Simulation summary

MoHf2S6 [No. 148] | r2SCAN+rVV10 | lowest Γ-point phonon frequency excluding acoustic modes (imaginary reported as negative) 65.23 cm⁻¹
Zr5Mo [C2/m], -1.2% biaxial strain in the (001) plane | r2SCAN | longest Zr bond length in the first coordination shell 3.717 Å | strain along the (001) plane normal 1.142 %
CuAl5 [P-62m] | HISS | theoretical band gap 0.00 eV
W2Mo4RuCu [No. 47] | optPBE-vdW | cell volume per atom 15.4 Å^3/atom
CaTiO3 [R-3] | LDA | cell volume per atom 11.6 Å^3/atom [observed: CaTiO3 (Pnma): volume 11.18 Å³/atom (diffraction)]
IrRh [P-6m2] | r2SCAN | mean density of states in a window of roughly ±0.2 eV centred on EF 1.406 states/eV per atom | average Fermi velocity 4.292 10⁵ m/s | GH 131.1 GPa | Hill Young's modulus EH 347.3 GPa | C11 553.1 GPa | C12 204.8 GPa
barium hexafluorosilicate (BaSiF6) [No. 166], +1% [0001] uniaxial strain | HISS | lowest Γ-point phonon frequency excluding acoustic modes (imaginary reported as negative) 31.53 cm⁻¹
TiZn [No. 129] | HSE06 | theoretical band gap 0.00 eV